DFT results

rhombohedral bismuth selenide (space group R-3m, no. 166) by SCAN → bulk modulus B_0 27 GPa [measured: bulk modulus = 32.9 GPa (powder, equation-of-state fit)]
tetragonal thallium monosulfide (space group I4/mcm, no. 140) by r2SCAN0 → formation energy from the elements -0.4 eV atom⁻¹ [measured: formation enthalpy = -52.72 kJ/mol (298 K)]
orthorhombic lithium thiogallate by r2SCAN → formation energy from the elements -1.2 eV atom⁻¹
Y3Sc2Al3O12 (yttrium scandium aluminum garnet) (space group Ia-3d, no. 230) by r2SCANh → lattice parameter a 12.309 Å [measured: a = 12.271 Å (garnet)]
Cu2CdSiS4 (space group Pmn21) by B3LYP → volume per atom 20 Å³/atom [measured: volume = 19.24 Å³/atom (diffraction)]
orthorhombic silver chromate by PBE → formation energy from the elements -1.1 eV atom⁻¹ [measured: formation enthalpy = -731.74 kJ/mol, or -1.0834 eV/atom (298 K)]
TaCl3 (tantalum trichloride) (space group C2/m, no. 12) by r2SCAN+rVV10 → calculated electronic band gap 0.5 eV
1:2 ordered perovskite barium magnesium niobate by PBE+D3 → volume per atom 14 Å³/atom [measured: volume = 13.64 Å³/atom (diffraction)]
NaOsO3 (space group Pnma) by revPBE → bulk modulus B_0 145 GPa [measured: bulk modulus = 152 GPa (orthorhombic perovskite, synchrotron XRD compression to 41 GPa)]
GdAl2 (space group Fd-3m) by r2SCAN+D4 → bulk modulus B_0 84 GPa [measured: bulk modulus = 80 GPa]
Ge3V5 (space group I4/mcm, no. 140) by r2SCAN → lattice parameter a 9.609 Å, c-axis lattice parameter 4.838 Å [measured: a = 9.55, c = 4.83 Å (W5Si3 type)]
alpha-phosphorus sesquisulfide by optB88-vdW → formation energy from the elements -0.1 eV atom⁻¹ [measured: formation enthalpy = -53.5 kcal/mol (298 K)]
rock-salt calcium selenide by PET-OMAD, harmonic, on a structure that the potential relaxed and DFT didn't (remark: without LO-TO splitting) → maximum zone-center phonon frequency (no LO-TO splitting) 179 cm^-1 [measured: highest zone-centre phonon = 168 cm⁻¹ (single crystal, infrared reflection)]
Y3Ga5O12 (yttrium gallium garnet) (space group Ia-3d, no. 230) by r2SCAN → calculated smallest valence-to-conduction band separation at the same k-point 4.27 eV [measured: optical gap = 5.93 eV (8 K, host exciton peak)]
Ti2GeC MAX phase (space group P63/mmc) by r2SCAN+D3 → volume per atom 13 Å³/atom
ZrI3 (zirconium triiodide) (space group Pmmn, no. 59) by revPBE (remark: it relaxed far from the starting structure) → volume per atom 72 Å³/atom [measured: ZrI3 (P63/mcm): volume = 37.78 Å³/atom (diffraction)]